Calculations on a neutral Vac_{Zn} center (site 1 of 2) in MgZn₃O₄ (Cmcm) (32-atom simulation cell) with HSE06 hybrid DFT yield a calculated largest eigenvalue gap in the neighborhood of the Fermi level of 2.434 eV, a calculated energy separation between the highest filled and lowest empty states of 0.243 eV, a total spin moment per cell of 2 μ_B and a highest spin magnetic moment among all atomic sites of 0.571 μ_B. Experiment gives Mg0.25Zn0.75O (alloy, wurtzite, P63mc) a band gap of 3.8 eV (film, 300 K, optical absorption). With DD-r2SCANH+SOC, we obtain for Y₃CuSnSeS₆ (P1) (close dopant pair) a calculated largest eigenvalue gap in the neighborhood of the Fermi level of 2.728 eV and a calculated energy separation between the highest filled and lowest empty states of 2.728 eV. Calculations on a S_{O} center (next to 2 Ge and 1 Si) in GeSiO₄ (Cmmm) (1 in every 32 substituted) with DFT (PBEsol) yield a calculated largest eigenvalue gap in the neighborhood of the Fermi level of 2.366 eV and a calculated energy separation between the highest filled and lowest empty states of 2.366 eV. With HSE06 hybrid DFT, we obtain for a neutral Vac_{H} center in BeH₂ (I4̄2d) (48-atom simulation cell) a calculated largest eigenvalue gap in the neighborhood of the Fermi level of 2.175 eV, a calculated energy separation between the highest filled and lowest empty states of 2.175 eV, a total spin moment per cell of 1 μ_B and a highest spin magnetic moment among all atomic sites of 0.057 μ_B. With HSE06 hybrid DFT, we obtain for Cs₃CdCl₅ (I4/mcm) a calculated largest eigenvalue gap in the neighborhood of the Fermi level of 4.941 eV and a calculated energy separation between the highest filled and lowest empty states of 4.941 eV. Calculations on a Cr_{V} center in tetragonal zircon BiVO₄ (I4₁/amd) (1 in every 6 substituted) with SOGGA11 (remark: doubtful) yield a calculated largest eigenvalue gap in the neighborhood of the Fermi level of 1.852 eV. With HSE06 hybrid DFT, we obtain for a neutral Vac_{Cl} center (site 1 of 3) in Cs₂AgCl₃ (Pnma) (48-atom simulation cell) a calculated largest eigenvalue gap in the neighborhood of the Fermi level of 2.877 eV, a calculated energy separation between the highest filled and lowest empty states of 1.119 eV, a total spin moment per cell of 1 μ_B and a highest spin magnetic moment among all atomic sites of 0.234 μ_B. Calculations on a Ta_{Hf} center (site 1 of 3) in Hf₃SnO₈ (P2) (1 in every 6 substituted) with r2SCAN+D3(BJ) yield a calculated largest eigenvalue gap in the neighborhood of the Fermi level of 3.776 eV and a calculated energy separation between the highest filled and lowest empty states of 0.000 eV. With DD-RSH-CAM, we obtain for a neutral Vac_{Na} center (site 1 of 2) in Na₂LiRhCl₆ (R3) (30-atom simulation cell) (remark: doubtful) a calculated largest eigenvalue gap in the neighborhood of the Fermi level of 3.380 eV. With HSE06 hybrid DFT, we obtain for a neutral Vac_{In} center (site 4 of 5) in In₅GaP₃As₃ (Pmm2) (24-atom simulation cell) a calculated largest eigenvalue gap in the neighborhood of the Fermi level of 0.614 eV and a calculated energy separation between the highest filled and lowest empty states of 0.000 eV. Calculations on a neutral Vac_{O} center (site 3 of 8) in Mg₅Zn₃O₈ (Pm) (32-atom simulation cell) with DFT (PBEsol) yield a calculated largest eigenvalue gap in the neighborhood of the Fermi level of 1.724 eV and a calculated energy separation between the highest filled and lowest empty states of 1.724 eV. With DD-r2SCANH, we obtain for Mg3CdZn2O6 (C222) a calculated largest eigenvalue gap in the neighborhood of the Fermi level of 4.472 eV and a calculated energy separation between the highest filled and lowest empty states of 4.472 eV. With r2SCAN meta-GGA, we obtain for GeSi₁₃ (P1) a calculated largest eigenvalue gap in the neighborhood of the Fermi level of 0.751 eV and a calculated energy separation between the highest filled and lowest empty states of 0.751 eV. Calculations on InGa3TeSe3 (P1) with r2SCAN+D3(BJ) yield a calculated largest eigenvalue gap in the neighborhood of the Fermi level of 0.950 eV and a calculated energy separation between the highest filled and lowest empty states of 0.950 eV. Calculations on a Sb_{Pb} center in PbCd₃SSe₃ (Pmm2) (1 in every 4 substituted) with HSE06 hybrid DFT yield a calculated largest eigenvalue gap in the neighborhood of the Fermi level of 1.207 eV, a calculated energy separation between the highest filled and lowest empty states of 1.207 eV, a total spin moment per cell of 1 μ_B and a highest spin magnetic moment among all atomic sites of 0.485 μ_B. Calculations on FeSi-type RuSi (P2₁3) with r2SCAN0 yield a calculated largest eigenvalue gap in the neighborhood of the Fermi level of 1.689 eV and a calculated energy separation between the highest filled and lowest empty states of 1.689 eV. As measured, it has a band gap of 0.26 eV (electrical transport). With HSE06 hybrid DFT, we obtain for a neutral Ga-on-In antisite in In2Ga3As3Sb2 (I-4m2) (30-atom cell) a calculated largest eigenvalue gap in the neighborhood of the Fermi level of 0.383 eV and a calculated energy separation between the highest filled and lowest empty states of 0.383 eV. Calculations on As substituting for Te in Rb5NaO2Te (P4/mmm) (1 in 4) with DFT (PBEsol) (remark: doubtful) yield a calculated largest eigenvalue gap in the neighborhood of the Fermi level of 0.524 eV. With DFT (PBEsol), we obtain for a Nb_{Zn} center in ilmenite-type ZnSnO₃ (R3̄) (1 in every 8 substituted) a calculated largest eigenvalue gap in the neighborhood of the Fermi level of 0.982 eV and a calculated energy separation between the highest filled and lowest empty states of 0.000 eV. In the lab, undoped ZnSnO3 (R-3) shows an optical gap of 3.7 eV (at an unstated temperature, by optical absorption). Calculations on a Zn_{Cd} center in CdCN₂ (R3̄m) (1 in every 8 substituted) with HSE06 hybrid DFT yield a calculated largest eigenvalue gap in the neighborhood of the Fermi level of 3.420 eV and a calculated energy separation between the highest filled and lowest empty states of 3.420 eV. With HISS, we obtain for Re substituting for V in HfV2O7 (Pa-3) (1 in 8) a calculated largest eigenvalue gap in the neighborhood of the Fermi level of 2.785 eV, a calculated energy separation between the highest filled and lowest empty states of 2.035 eV, a total spin moment per cell of 2 μ_B and a highest spin magnetic moment among all atomic sites of 0.878 μ_B. With r2SCAN+rVV10, we obtain for a Ru_{Ca} center in fluorite CaF₂ (1 in every 8 substituted) a calculated largest eigenvalue gap in the neighborhood of the Fermi level of 1.907 eV. Experiment gives undoped CaF2 (Fm-3m) a band gap of 12.5 eV. With AM05, we obtain for a Re_{Nb} center in Ba₃SrNb₂O₉ (P3̄m1) (16.7% Re-doped) a calculated largest eigenvalue gap in the neighborhood of the Fermi level of 2.150 eV and a calculated energy separation between the highest filled and lowest empty states of 0.000 eV. Calculations on a neutral Mg_{Ti} center in SrMg₂Ti₂O₇ (Imm2) (24-atom simulation cell) with HSE06 hybrid DFT yield a calculated largest eigenvalue gap in the neighborhood of the Fermi level of 1.984 eV, a calculated energy separation between the highest filled and lowest empty states of 0.000 eV, a total spin moment per cell of 2 μ_B and a highest spin magnetic moment among all atomic sites of 0.660 μ_B. With DFT (PBEsol), we obtain for Ge₃Si₂ (Imm2) a calculated largest eigenvalue gap in the neighborhood of the Fermi level of 0.291 eV and a calculated energy separation between the highest filled and lowest empty states of 0.291 eV. Experiment gives Si0.4Ge0.6 (alloy, amorphous) an optical gap of 1.53 eV (film, hydrogenated (about 10 at.% H), E04 gap (absorption 10^4 cm-1), photothermal deflection spectroscopy). Calculations on a neutral Vac_{S} center (site 1 of 2) in MgCd₄S₃Te₂ (I4̄m2) (30-atom simulation cell) with HSE06 hybrid DFT yield a calculated largest eigenvalue gap in the neighborhood of the Fermi level of 1.846 eV and a calculated energy separation between the highest filled and lowest empty states of 1.846 eV. With HSE06 hybrid DFT, we obtain for a 2D sheet of AcFBrI a calculated largest eigenvalue gap in the neighborhood of the Fermi level of 4.710 eV and a calculated energy separation between the highest filled and lowest empty states of 4.710 eV. Calculations on an Al_{Cd} center (next to 4 Te) in Cd₃Hg₂STe₄ (P1) (1 in every 9 substituted) with HSE06 hybrid DFT yield a calculated largest eigenvalue gap in the neighborhood of the Fermi level of 0.679 eV and a calculated energy separation between the highest filled and lowest empty states of 0.000 eV. Calculations on Ga₅Al₂P₇ (R3m) with r2SCAN+D3(BJ)-ATM yield a calculated largest eigenvalue gap in the neighborhood of the Fermi level of 1.836 eV and a calculated energy separation between the highest filled and lowest empty states of 1.836 eV. Calculations on scheelite-type CaMoO₄ (I4₁/a) with evGW0@r2SCAN yield a calculated largest eigenvalue gap in the neighborhood of the Fermi level of 6.088 eV and a calculated energy separation between the highest filled and lowest empty states of 6.088 eV. Experimentally, it has a band gap of 4.5 eV (tetragonal scheelite, single crystal, optical absorption). With DFT-LDA, we obtain for a P_{Se} center (site 2 of 5) in W₄Se₅Te₃ (Cm) (10% P-doped) a calculated largest eigenvalue gap in the neighborhood of the Fermi level of 0.481 eV and a calculated energy separation between the highest filled and lowest empty states of 0.000 eV. With DD-PBE0, we obtain for a neutral Vac_{O} center (site 3 of 3) in Sr₂MnGe₂O₇ (P4̄2₁m) (48-atom simulation cell) a calculated largest eigenvalue gap in the neighborhood of the Fermi level of 4.320 eV, a calculated energy separation between the highest filled and lowest empty states of 4.320 eV, a total spin moment per cell of 20 μ_B and a highest spin magnetic moment among all atomic sites of 4.297 μ_B. In the lab, undoped Sr2MnGe2O7 (P-421m) shows a band gap of 3.5 eV (powder, diffuse reflectance).